r²SCAN+rVV10 predicts that Pb3Te2I2 (space group C2/m) has a volume per atom of 38.7 A^3/atom.
DFT-r2SCAN predicts that BaAg2In6 (space group P4/mmm) has a volume per atom of 26.6 A^3/atom.
r²SCAN+rVV10 gives K2NpI2Cl4 (space group C2/m) a volume per atom of 34.4 A^3/atom.
DFT-r2SCAN gives Li2SeO4·H2O (space group P21) a volume per atom of 11.2 A^3/atom. Measurements on it find a volume of 11.30 Å³/atom (293 K, diffraction).
DFT-r2SCAN gives CaRhSn (space group Pnma) a volume per atom of 21.8 A^3/atom.
DFT-r2SCAN gives Ba2Au7Ga (space group P-4m2) a volume per atom of 24.3 A^3/atom.
DFT-r2SCAN gives AgRuO4 (space group P-1) a volume per atom of 12.6 A^3/atom.
DFT-r2SCAN predicts that ScCo3 (space group P63/mmc) has a volume per atom of 13.3 A^3/atom.
DFT-r2SCAN predicts that Na3Ag2Sn4 (space group C2/m) has a volume per atom of 25.2 A^3/atom.
r²SCAN+rVV10 gives C14H16CuN8O10 (space group P-1) a volume per atom of 9.2 A^3/atom.
r²SCAN+rVV10 predicts that NaY2PaS6 (space group R3) has a volume per atom of 25.4 A^3/atom.
r²SCAN+rVV10 gives AcAsSe (space group P4/nmm) a volume per atom of 27.5 A^3/atom.
r²SCAN+rVV10 predicts that Ba2CeCdSe5 (space group Cmc21) has a volume per atom of 29.9 A^3/atom.
DFT-r2SCAN gives Li5Pt2Si (space group P-4m2) a volume per atom of 13.3 A^3/atom.
DFT-r2SCAN predicts that BaHfCuAs3 (space group Cmcm) has a volume per atom of 24.0 A^3/atom.
r²SCAN+rVV10 gives C17H16Br2N2 (space group P21) a volume per atom of 10.0 A^3/atom.